AlBNAs (space group P-6m2, #187) by PBE+D3(BJ) (remark: without LO-TO splitting) => top zone-centre optical mode 961 1/cm
indium gallium aluminum antimonide (InGa2Al2Sb5) (space group Cm, #8) by PBE => calculated bandgap 0.2 eV
SnGeSi6 (space group Cm, #8), Cm configuration, 67% heteroatomic pairs by PBE => average volume per atom 23 Å^3/atom
AlBN2 (space group P3m1, #156) by PBEsol (remark: doubtful) => electron effective mass 0.65 m0
manganese ruthenium arsenide (MnRuAs) (space group P-62m, #189) by PBE => magnetic moment 1.3 μ_B/atom; vs expt.: net moment 1.32 μB/atom (from the saturation magnetisation)
SrYGaO4 (space group I4mm), at 4 GPa by PBE => average volume per atom 13 Å^3/atom
copper(II) selenide (space group Fm-3m, #225) by PBEsol => mass density 7.343 g/cm^3, average nearest-neighbor distance 2.526 Å, unit-cell edge length a 5.052 Å, ⟨dNN⟩ (Cu site, 6-fold coordination) 2.526 Å; vs expt.: CuSe (klockmannite, P63/mmc): density 5.99 g/cm³ (natural mineral)
hafnium tantalum tungsten carbide (HfTa4W2C7) (space group R3m, #160), +1.5% biaxial (0001) strain at constant perpendicular cell length by r2SCAN => electronic DOS in a window of about ±0.4 eV centered on the Fermi energy 0.337 states/eV per atom, E_strained − E_unstrained 11.34 meV per atom, direction-averaged in-plane stress σip (positive for tension) 10.81 GPa
scandium aluminate (space group I4/mcm, #140) by GW (G₀W₀@PBE) => calculated bandgap 4.8 eV
CdHg (space group P-6m2) by PET-OMat-S (machine-learned potential) => heat of formation 0.0 eV per atom; vs expt.: CdHg (phase not stated): formation enthalpy -1.96 kcal/mol
WMnS2Se2 (space group P3m1) by PBE (remark: doubtful: it includes the strain energy of another functional's geometry) => heat of formation -0.5 eV per atom
CoCl2, sheet, +0.75% uniaxial strain along a shortest lattice vector by SevenNet-0 (machine-learned potential) => E_strained − E_unstrained 0.229 meV per atom, uniaxial stress (tension positive) 0.270 N/m
Mn-Fe-Ni compound Mn2FeNi (space group P4mm, #99), ε_[100] = +1.5%, uniaxial by PBEsol (remark: doubtful) => magnetic moment 0.5 μ_B/atom
manganese sulfide (space group P6_3/mmc, #194) by PBEsol (remark: doubtful) => average volume per atom 14 Å^3/atom; vs expt.: MnS (F-43m): volume 21.95 Å³/atom (diffraction)
indium aluminum nitride (In5AlN6) (space group P31m, #157) by PBEsol => average volume per atom 14 Å^3/atom
BaSrCa2Ti4O12 (space group I4/mmm, #139), (001)-plane biaxial strain: +3% by rigid-ion Morse (force field) => average volume per atom 12 Å^3/atom
Zr-Nb compound ZrNb (space group Cmmm, #65) by r2SCAN => bulk elastic modulus 125 GPa
CdHgSTe (space group P3m1, #156), (0001)-plane biaxial strain: -1% by PBEsol => out-of-plane strain ε⊥ for the (0001) orientation 0.817 %
Pt2GeSi (space group Pmc2_1, #26) by PBE (remark: doubtful: it includes the strain energy of another functional's geometry) => heat of formation -0.5 eV per atom
Ba2ZrTaO6 (space group P4/mmm) by LAK (remark: doubtful: it includes the strain energy of another functional's geometry) => heat of formation -3.4 eV per atom
palladium platinum telluride (PdPtTe2) (space group P-3m1, #164) by PBE => electronic DOS in a window of about ±0.2 eV centered on the Fermi energy 0.533 states/eV per atom
GaBP2 (space group P-4m2, #115) by GW (G₀W₀@PBE) => calculated smallest direct gap 1.433 eV
2H-WSSe (space group P6_3mc, #186), applied [0001]–[11-20] shear of +1.8% by PET-OMat-S+D3(BJ) (machine-learned potential) => E_strained − E_unstrained 0.277 meV per atom, shearing stress (τ) 0.269 GPa
3R-MoSSe (space group R3m, #160), (0001)-plane biaxial strain: +1% by GLLB-SC => calculated smallest direct gap 1.808 eV